Calculated properties

r2SCAN meta-GGA predicts that Sn2WNb4Ti (space group P-4m2) has a ρ of 9.65 g/cm^3, a formation energy ΔEcp relative to the most competing phases of 75 meV per atom, an atomization energy per atom of 5.78 eV atom⁻¹ and a density of states at the Fermi level of 1.18 per eV per atom.

r2SCAN meta-GGA predicts that famatinite-type Ga3InN4 has a ρ of 6.38 g/cm^3, a formation energy ΔEcp relative to the most competing phases of 37 meV per atom and an atomization energy per atom of 4.21 eV atom⁻¹.

Boltzmann equation in r²SCAN gives BiNiCoZr2BaSb2 (space group P3m1) (temperature: 300) a Tr(κL)/3 at 300 K from DFT (r2SCAN) and the Boltzmann transport equation of 4.69 W m⁻¹ K⁻¹, a minimum over directions of the r2SCAN lattice thermal conductivity (LTC) at 300 K of 3.50 W m⁻¹ K⁻¹, a r2SCAN anisotropy ratio (max/min) of the lattice thermal conductivity κL at 300 K of 1.5, a mean relative phonon linewidth at 300 K (r2SCAN) of 0.7 % and a proportion of κL due to wave-like phonon tunnelling at 300 K (Boltzmann equation, r2SCAN) of 2.00 %.

a model fitted to full electron-phonon transport (PBEsol, on bands fitted to HSE06's) gives PrCsS2 (space group R-3m) a highest direction-averaged hole power factor (PF), modeled by a fit to full matrix elements of 4.4 μW/(cm K²) and an optimal orientation-averaged n-type S²σ from a model fitted to full e-ph matrix elements of 7.9 μW/(cm K²).

r²SCAN+rVV10 gives In3GaS4 (space group R3m) a heat of formation of -0.70 eV atom⁻¹.

r²SCAN+rVV10 predicts that MgS (magnesium monosulfide) (space group P6_3/mmc) has a heat of formation of -1.63 eV atom⁻¹. In experiments on MgS (Fm-3m), the formation enthalpy is -346 kJ/mol (298.15 K).

r2SCAN meta-GGA gives Chevrel-phase Mo6HgS8 an incompressibility of 70 GPa.

r2SCAN meta-GGA predicts that a (001)-oriented surface of Ga2In2ZnHg3Cs4Te12 (space group C2/c) has a valence band maximum below the vacuum level of 4.50 eV.

r2SCAN meta-GGA gives MoN (molybdenum mononitride) (space group P-6m2) a shear modulus μ of 224 GPa and a Young's modulus of 560 GPa. In experiments on MoN (P63mc), the shear modulus is 190 GPa (ultrasonic sound velocities).

DD-r²SCANH with spin-orbit coupling gives YF3 (space group P-3c1) a DD-r²SCANH direct–fundamental gap difference Eg,dir − Eg of 0.00 eV.

Meep, on r²SCAN+rVV10 with the gap of HSE06 predicts that Ga2Te5 (digallium pentatelluride) (space group I4/m) has a wire-grid extinction ratio (ER) at λ = 365 nm of 39.2 dB and a 365 nm transmittance as a wire-grid polarizer of 64 %.

GGA-PBEsol gives a (107)-oriented surface of K3Cs2O (space group Immm) a surface energy γ of 0.07 J m-2.